First-principles data

compound & space group & system & method & remark & result & expt. \\
\hline
BiSb3Se2Te4 & No. 1 & neutral Te vacancy (site 1 of 4), 30-atom cell & r2SCAN+rVV10 & - & computed largest energy gap near the Fermi level 0.240 eV; computed energy gap between occupied and unoccupied states 0.240 eV & - \\
rhombohedral LaAlO3 & R-3c & Cd substituting for Al, 1 in 8 & HSE06 hybrid DFT & - & computed largest energy gap near the Fermi level 5.323 eV; computed energy gap between occupied and unoccupied states 0.000 eV; total spin moment per cell 1 Bohr magnetons; maximum site-projected spin moment 0.100 Bohr magnetons & undoped LaAlO3 (perovskite, R-3c): band gap 5.6 eV \\
sulvanite-type Cu3NbS4 & - & Ti atom occupying a Nb lattice site, 1 in 4 & DFT (PBEsol) & - & computed largest energy gap near the Fermi level 1.612 eV; computed energy gap between occupied and unoccupied states 0.000 eV & - \\
ZnCdIn4O8 & I-4m2 & - & r2SCAN meta-GGA & - & computed largest energy gap near the Fermi level 1.673 eV; computed energy gap between occupied and unoccupied states 1.673 eV & - \\
ordered WS1.75Se0.25 & No. 6 & - & DFT (PBE) & - & computed largest energy gap near the Fermi level 0.875 eV; computed energy gap between occupied and unoccupied states 0.875 eV & - \\
ordered In0.6Al0.4P0.6As0.4 & No. 8 & - & r2SCAN+D3(BJ) & - & computed largest energy gap near the Fermi level 1.489 eV; computed energy gap between occupied and unoccupied states 1.489 eV & - \\
Y2Sc3InN6 & Pm & neutral Sc vacancy (site 3 of 3), 36-atom cell & r2SCAN meta-GGA & doubtful: the moment doesn't fit the electron count, so bands are partly filled on this k-mesh & computed largest energy gap near the Fermi level 1.714 eV; computed energy gap between occupied and unoccupied states 0.000 eV & - \\
CaF2 & No. 139 & Lu atom occupying a Ca lattice site, under +1% of biaxial strain in the (001) plane, 1 in 8 & DFT (PBEsol) & - & computed largest energy gap near the Fermi level 6.497 eV; computed energy gap between occupied and unoccupied states 0.000 eV & undoped CaF2 (fluorite, Fm-3m): band gap 12.0 eV \\
SnSb2Te4 & - & sheet & DFT-LDA & - & computed largest energy gap near the Fermi level 0.602 eV; computed energy gap between occupied and unoccupied states 0.602 eV & - \\
ordered Ge0.7Si0.3 & No. 8 & - & DFT-LDA & - & computed largest energy gap near the Fermi level 0.528 eV; computed energy gap between occupied and unoccupied states 0.528 eV & - \\
Si & - & substitutional Sb, 1 in 32 & DFT (PBEsol) & - & computed largest energy gap near the Fermi level 0.375 eV; computed energy gap between occupied and unoccupied states 0.000 eV & undoped Si (diamond structure, Fd-3m): band gap 1.12 eV \\
NbSbO5 & Cc & neutral Nb vacancy, 28-atom cell & PBE0@PBE & doubtful & computed largest energy gap near the Fermi level 2.209 eV & - \\
ordered Sc0.25In0.5Al0.25N & No. 65 & neutral N vacancy (next to 1 Al, 4 In and 1 Sc), 32-atom cell & r2SCAN meta-GGA & - & computed largest energy gap near the Fermi level 1.295 eV; computed energy gap between occupied and unoccupied states 0.000 eV & - \\
Ge & No. 96 & substitutional P (site 1 of 2), 1 in 24 & GFN1-xTB (tight binding) & - & computed largest energy gap near the Fermi level 0.359 eV; computed energy gap between occupied and unoccupied states 0.000 eV & - \\
InBiC3N6 & No. 161 & Sn atom occupying a Bi lattice site, 1 in 4 & HSE03 & - & computed largest energy gap near the Fermi level 1.610 eV; computed energy gap between occupied and unoccupied states 0.590 eV; total spin moment per cell 1 Bohr magnetons; maximum site-projected spin moment 0.185 Bohr magnetons & - \\
3R-CuInO2 & - & - & HSE03 & - & computed largest energy gap near the Fermi level 1.424 eV; computed energy gap between occupied and unoccupied states 1.424 eV & - \\
Ge5SiAsP5 & - & neutral antisite As on the P sublattice (site 3 of 5) in a sheet, 36-atom cell & PBE0@PBE & - & computed largest energy gap near the Fermi level 2.905 eV; computed energy gap between occupied and unoccupied states 2.905 eV & - \\
Mg3Cd3S3Te2Se & No. 157 & neutral antisite Te on the S sublattice, 36-atom cell & r2SCAN meta-GGA & - & computed largest energy gap near the Fermi level 1.601 eV; computed energy gap between occupied and unoccupied states 1.601 eV & - \\
ordered Al0.5Ga0.5As & No. 8 & Ge atom occupying a Ga lattice site (site 1 of 3), 16.7% Ge & DFT-LDA & - & computed largest energy gap near the Fermi level 0.266 eV; computed energy gap between occupied and unoccupied states 0.000 eV & - \\
ordered Ge4.5Si12.5P & No. 8 & far pair & r2SCAN meta-GGA & - & computed largest energy gap near the Fermi level 0.349 eV; computed energy gap between occupied and unoccupied states 0.000 eV & - \\
ZrSeF2 & No. 123 & - & DFT (PBE) & - & computed largest energy gap near the Fermi level 0.739 eV; computed energy gap between occupied and unoccupied states 0.739 eV & - \\
cuprite (Cu2O) & - & neutral Li interstitial defect, 24-atom cell & DFT-LDA & - & computed largest energy gap near the Fermi level 0.417 eV; computed energy gap between occupied and unoccupied states 0.000 eV & undoped Cu2O (cubic, Pn-3m): band gap 2.17 eV (298 K) \\
MgZn4O5 & Cm & - & HSE06@PBE & - & computed largest energy gap near the Fermi level 2.904 eV; computed energy gap between occupied and unoccupied states 2.904 eV & Mg0.2Zn0.8O (wurtzite, P63mc): band gap 3.58 eV (film, 300 K, UV-Vis transmittance and reflectance) \\
Sr3Al3Si2TaO14 & No. 150 & neutral interstitial O, 46-atom cell & r2SCAN meta-GGA & - & computed largest energy gap near the Fermi level 4.926 eV; computed energy gap between occupied and unoccupied states 4.926 eV & - \\
ordered Sc0.5In0.5N & No. 166 & Ti atom occupying an In lattice site, under +1.6% of biaxial strain in the (0001) plane ({111} on the underlying cubic axes), 25% Ti & r2SCAN meta-GGA & doubtful: the moment doesn't fit the electron count, so bands are partly filled on this k-mesh & computed largest energy gap near the Fermi level 1.026 eV; computed energy gap between occupied and unoccupied states 0.000 eV & - \\
Al3NO3 & No. 166 & Si atom occupying a N lattice site, 1 in 4 & DFT (PBE) & doubtful & computed largest energy gap near the Fermi level 0.514 eV & - \\
ordered Mg0.5Hg0.5I2 & No. 11 & neutral I vacancy (site 3 of 4), 24-atom cell & PBE+D3(BJ) & - & computed largest energy gap near the Fermi level 1.010 eV; computed energy gap between occupied and unoccupied states 0.000 eV & - \\
willemite-II Si3N4 & No. 220 & - & mBJ & - & computed largest energy gap near the Fermi level 5.442 eV; computed energy gap between occupied and unoccupied states 5.442 eV & Si3N4 (amorphous): band gap 4.8 eV (photoelectron spectroscopy) \\
AlBN2 & No. 156 & Sc atom occupying an Al lattice site (site 1 of 2), under -2% of biaxial strain in the (0001) plane (on the ordered crystal's own axes), 1 in 8 & HSE06 hybrid DFT & - & computed largest energy gap near the Fermi level 4.134 eV; computed energy gap between occupied and unoccupied states 4.134 eV & - \\
ordered W0.25Mo0.75S2 & No. 187 & neutral antisite W on the Mo sublattice (site 1 of 2), 48-atom cell & rVV10 & - & computed largest energy gap near the Fermi level 0.816 eV; computed energy gap between occupied and unoccupied states 0.816 eV & - \\
InGa3Al2P6 & No. 115 & neutral antisite P on the Al sublattice, 24-atom cell & DFT (PBEsol) & - & computed largest energy gap near the Fermi level 0.326 eV; computed energy gap between occupied and unoccupied states 0.000 eV & - \\
ordered W0.5Mo0.5SeTe & No. 156 & neutral antisite Mo on the Te sublattice (next to 3 Mo), 24-atom cell & HSE06 hybrid DFT & doubtful: the step to a band edge, which was taken from another method's bands, may not hold here & computed largest energy gap near the Fermi level 0.622 eV; computed energy gap between occupied and unoccupied states 0.622 eV & - \\